Calculated properties

Compound	Symmetry	Case	Functional	Volume [Å^3/atom]	measured
hcp Co	P63/mmc	+2.4% biaxial strain in the (0001) plane	SevenNet-0 (machine-learned potential)	11	unstrained Co (P63/mmc): volume 11.07 Å³/atom (diffraction)